First-principles data

crystal  symmetry  theory  volume per atom [Å³ per atom]  experiment
C5H6AgClN4O6  P-1  r²SCAN+rVV10  10.4  volume 11.02 Å³/atom (295 K, diffraction)
hexagonal Y3NiPd2In3 intermetallic  P-62m  DFT (r2SCAN)  21.1  -
monoclinic scandium titanium nickel nitride Sc2Ti4Ni3N3  C2/c  DFT (r2SCAN)  12.3  -
orthorhombic K2LiAsS4  Fddd  r²SCAN+rVV10  26.3  -
triclinic C12H16Cl2N4O5  P-1  r²SCAN+rVV10  9.5  volume 9.92 Å³/atom (180 K, diffraction)
monoclinic silver copper vanadium oxide AgCuV2O6  C2/c  DFT (r2SCAN)  13.6  -
monoclinic potassium silver iron chloride K3Ag2FeCl9  C2/m  r²SCAN+U+rVV10  25.0  -
monoclinic Li2VOF4  Cc  r²SCAN+U  11.0  -